Calculated properties

## NbP (space group I41md)
DFT (PBEsol) results
Hill shear modulus: 111.6 GPa
Hill Young's modulus EH: 283.0 GPa
stiffness matrix element C11: 345.9 GPa
stiffness matrix element C12: 168.4 GPa
stiffness matrix element C13: 136.4 GPa
stiffness matrix element C33: 275.1 GPa
experiment: C11 = 350 GPa (tetragonal non-centrosymmetric, single crystal, 77 K, ultrasound pulse-echo), C33 = 280 GPa (tetragonal, 1.8 K, ultrasound pulse-echo with density)